FeGa3 (space group P4_2/mnm), -0.75% uniaxial strain along [100] by r2SCAN -> mh* (harmonic average over directions) 1.334 m0, E(ε) − E(0) 0.504 meV atom⁻¹, stress along the uniaxial loading direction (positive for tension) -1.333 GPa
ordered PbCd2Se1.5Te1.5 (space group Cm), at 3 GPa by PBEsol -> mh* (harmonic average over directions) 0.612 m0
SrO2 (space group C2/c), +1.5% shear strain between [010] and [001] by MS-B86bl (remark: doubtful: the differences between the cells may be largely numerical noise or rounding) -> mh* (harmonic average over directions) 1.724 m0
WSe2 (space group P-6m2), +3% biaxial strain in the (0001) plane by r2SCAN+rVV10 -> mh* (harmonic average over directions) 0.776 m0, E(ε) − E(0) 26.29 meV atom⁻¹, avg. in-plane stress (+ = tension) 6.337 GPa [measured: WSe2 (monolayer, P63/mmc): hole mass 0.45 m_e (monolayer, temperature dependence of Shubnikov-de Haas oscillation amplitude)]
Ba4CdO5 (space group I4/m) by r2SCAN (remark: doubtful) -> mh* (harmonic average over directions) 2.521 m0
CdSnSeTe (space group P63mc) by LDA -> mh* (harmonic average over directions) 0.283 m0
ordered In0.125Ga0.875Te0.375Se0.625 (space group P3m1) by r2SCAN+D3(BJ) -> mh* (harmonic average over directions) 0.332 m0
ordered Mg0.5Cd0.5MnTe2 (space group R3m) by r2SCAN (remark: not the ground state) -> mh* (harmonic average over directions) 0.322 m0, G_VRH 13.21 GPa, E_VRH 35.75 GPa, elastic stiffness constant C11 62.25 GPa, elastic stiffness constant C12 32.28 GPa, elastic stiffness constant C13 27.89 GPa